GGA-PBEsol gives silver lanthanum arsenide (Ag$_{2}$LaAs$_{2}$) [#164] (at the lattice parameters of Mg$_{2}$LaAs$_{2}$) a bulk resistivity at room temperature of 28.7 μΩ-cm.
GGA-PBEsol gives the Sc-Pd-Zn compound Sc$_{3}$Pd$_{2}$Zn [#123] a bulk resistivity at room temperature of 20.9 μΩ-cm.
r²SCAN gives titanium vanadium palladium germanide (Ti$_{2}$VPd$_{3}$Ge$_{3}$) [#38] (remark: not the ground state; doubtful) a bulk resistivity at room temperature of 189.8 μΩ-cm.
r²SCAN predicts that scandium hafnium indium carbide (Sc$_{2}$HfInC) [#123] has a bulk resistivity at room temperature of 24.4 μΩ-cm.
r²SCAN predicts that palladosilicide (Pd$_{2}$Si) has a bulk resistivity at room temperature of 21.8 μΩ-cm. In the lab, it shows a resistivity of 30 μΩ cm.
r²SCAN gives the Ta-Ir compound TaIr [#63] a bulk resistivity at room temperature of 32.7 μΩ-cm.
GGA-PBEsol predicts that PtAl [P4/nmm] has a bulk resistivity at room temperature of 7.2 μΩ-cm. Experiment gives PtAl (cubic chiral B20 (FeSi type), P213) a resistivity of 51 μΩ cm (single crystal, 300 K, electrical transport).
r²SCAN predicts that titanium tungsten carbide (Ti$_{2}$W$_{2}$C$_{3}$) [#139] has a bulk resistivity at room temperature of 43.3 μΩ-cm.